{"compound": "hexagonal lanthanum oxysulphide", "space_group": "P-3m1", "system": "(0001) plane strained biaxially by +2.4%", "method": "r2SCAN meta-GGA", "hole mass (harmonic mean over directions) [m_e]": 1.946, "energy relative to the unstrained cell [meV/atom]": 11.86, "mean in-plane stress, positive in tension [GPa]": 3.915}
{"compound": "periclase (magnesium monoxide)", "method": "r2SCAN+rVV10", "volume [Å³/atom]": 9.2, "expt.": "volume = 9.33 Å³/atom (298 K, diffraction)"}
{"compound": "Zr2RuN", "space_group": "P63/mmc", "method": "DFT (PBEsol)", "density of states within about 0.2 eV of the Fermi level [states/eV per atom]": 0.406, "shear modulus (Hill average) [GPa]": 85.06, "Young's modulus (Hill average) [GPa]": 224.2, "elastic constant C11 [GPa]": 339.2, "elastic constant C12 [GPa]": 115.8, "elastic constant C13 [GPa]": 139.0}
{"compound": "InBP2", "space_group": "P3m1", "method": "r2SCAN+rVV10", "remark": "doubtful: it includes the strain energy of another functional's geometry", "formation energy [eV/atom]": 0.08}